Formula, Space group, Case, Functional, Remark, Result, lab value
tetragonal Al2CoRu, P4/mmm, under uniaxial strain of +3% in the [001] direction, MACE-MPA-0 (machine-learned potential), -, "E(ε) − E(0) 9.037 meV atom⁻¹; uniaxial stress (+ tensile, − compressive) 7.268 GPa", -
Ga2Al3Sb5, R3m, -, PET-OMAD-S (machine-learned potential), -, mean atomic volume 28.9 A^3/atom, -
monoclinic Pd2PtSi4Ti, Pm, -, r2SCAN, doubtful: it relaxed to a cell whose proportions differ from the given one's by over 8%, mean density of states in a window of roughly ±0.2 eV centred on E_F 0.509 states/eV per atom, -
MgSn5O6, P4mm, +1.5% biaxial strain in the (001) plane, PBE0@PBE, -, calculated minimum direct band gap 2.725 eV, -
tetragonal Fe3Mn3Ni2, P4mm, -, SevenNet-0 (machine-learned potential), -, lowest optical-branch frequency at the BZ center (negative for an imaginary mode) 105.5 cm^-1, -
monoclinic O8ScTa2Y, P2, under uniaxial strain of +1% in the [010] direction, MACE-MPA-0 (machine-learned potential), -, mean atomic volume 12.7 A^3/atom, -
orthorhombic B2FeMo, Pmc21, "(100) biaxial strain, ε = -1%", PBEsol, -, distance from Mo to its farthest first-shell neighbor 2.308 Å; strain along the (100) plane normal 0.776 %, -
hexagonal Co12P7Zr2, P-6, -, PBE, -, largest atomic spin magnetic moment 0.780 Bohr magnetons, -
TaNbO4, Cmmm, -, SevenNet-0 (machine-learned potential), -, bulk elastic modulus 215 GPa, -
orthorhombic AlTa, Cmmm, -, r2SCAN, -, mean density of states in a window of roughly ±0.2 eV centred on E_F 0.358 states/eV per atom, -
tetragonal BaCaO4Ru, I4mm, "(001) biaxial strain, ε = -3%", CHGNet 0.3.0 (machine-learned potential), -, E(ε) − E(0) 12.17 meV atom⁻¹; average in-plane stress (tensile positive) -4.801 GPa, -
monoclinic AlGaNa2O4, C2/m, -, PBEsol, -, static ε_r 9.5, -
HfZr, Pm-3m, -, r2SCAN, -, calculated E_gap 0.00 eV, -
rock-salt PbSe, Fm-3m, -, LDA, -, theoretical density 8.619 g/cm3; mean nearest-neighbor separation 3.021 Å; lattice parameter along the a axis 6.042 Å; mean bond length between the Pb site and its 6 nearest neighbours 3.021 Å, "density 8.1 g/cm³ (300 K), a = 6.127 Å (NaCl type, 300 K)"
monoclinic NiPdSi4Ti2, Pm, -, r2SCAN, -, mean atomic volume 14.1 A^3/atom, -
SSeSn, -, "isolated sheet, -1.2% uniaxial strain along the shortest lattice vector", PBEsol, -, conduction-band effective mass 0.33 m_0, -
tetragonal F2HfN2Zr, P-4m2, -, PBEsol, -, bulk elastic modulus 223 GPa, -
orthorhombic Si2Ta3Zr, Pmc21, "(001) biaxial strain, ε = +1.5%", PBE, -, mean density of states in a window of roughly ±0.4 eV centred on E_F 0.598 states/eV per atom; E(ε) − E(0) 7.807 meV atom⁻¹; average in-plane stress (tensile positive) 4.773 GPa, -
Ag2CdSiSe4, Ama2, -, MACE-MPA-0 (machine-learned potential), -, heat of formation -0.38 eV per atom, -
CuAu-ordered AsGa2P, -, -, PBEsol, -, mean atomic volume 21.3 A^3/atom, -
orthorhombic BaO6PbZr2, Pmm2, under uniaxial strain of -3.6% in the [100] direction, LDA, -, calculated minimum direct band gap 3.620 eV, -
rhombohedral ClCuLaP, R3m, -, revPBE, -, calculated E_gap 2.00 eV, -
rhombohedral As2Ga2In3P3, R3m, -, PET-OMat-S (machine-learned potential), -, heat of formation -0.26 eV per atom, -
trigonal Te, P3121, -, r2SCAN+D4, -, mean atomic volume 34.6 A^3/atom, volume 34.00 Å³/atom (diffraction)